Calculated properties

Pd<sub>3</sub>Sc<sub>2</sub>Y (P4/mmm), pressure: 10 GPa by rev-vdW-DF2 => calculated band gap 0.00 eV
Cu<sub>3</sub>Ag<sub>2</sub>Co<sub>2</sub> (I4mm) by DFT-PBEsol => calculated band gap 0.00 eV
L12 PdCu3 (Pm-3m), +2% uniaxial strain along [001] by DFT (LDA) => calculated band gap 0.00 eV; vs measured: unstrained PdCu3 (Fm-3m): band gap = 0 eV (a metal, no gap)
AgCNS (C2/c), uniaxial [100] strain of +1.5% by GW (G0W0@r²SCAN) => calculated band gap 3.81 eV; vs measured: AgCNS (C2/c): band gap = 3.4 eV (powder, nanostructure, diffuse reflectance)
Ga<sub>2</sub>Al<sub>2</sub>ScN<sub>5</sub> (I-4m2), (001) plane strained biaxially by +1%, remaining dimensions unchanged by DFT (r2SCAN) => calculated band gap 2.95 eV
B6P5As (Cm), +3.38% shear strain between [001] and [010] by M08-HX => calculated band gap 3.68 eV
ordered Mg<sub>0.25</sub>Cd<sub>0.75</sub>S (R3m) by mBJ => calculated band gap 2.85 eV
SbCl<sub>5</sub> (P2<sub>1</sub>/c), pressure: 4 GPa by vdW-DF-cx => calculated band gap 1.64 eV
Al<sub>5</sub>Pt<sub>2</sub>Nb (I4/mmm) by hybrid DFT (HSE06) => calculated band gap 0.00 eV
Ti<sub>3</sub>Si<sub>5</sub>C<sub>8</sub> (P3m1), with the lattice vectors of Zr<sub>3</sub>Si<sub>5</sub>C<sub>8</sub> by DFT (r2SCAN) => calculated band gap 1.13 eV
Al<sub>5</sub>InP<sub>2</sub>Sb<sub>4</sub> (Cm) by HSEsol => calculated band gap 0.94 eV
InScY<sub>6</sub>N<sub>8</sub> (P2/m), uniaxial [100] strain of +1.6% by GW (G0W0@PBEsol) => calculated band gap 1.12 eV
C4H8N10O8 (P-1), +0.8% biaxial strain in the (010) plane by DFT (LDA) => calculated band gap 2.62 eV
Al<sub>2</sub>SrO<sub>4</sub> (P2<sub>1</sub>), under biaxial strain of -0.5% in the (010) plane by DFT (r2SCAN) => calculated band gap 4.94 eV; vs measured: unstrained Al2SrO4 (P21): optical gap = 6.5 eV (onset of fundamental absorption in VUV spectra)
Ni<sub>5</sub>CoPt<sub>4</sub> (P4/mmm) by HSEsol => calculated band gap 0.00 eV
AgH<sub>4</sub>WNSe<sub>4</sub> (I-4), with the lattice vectors of AgH<sub>4</sub>WNS<sub>4</sub> by DD-RSH-CAM => calculated band gap 2.01 eV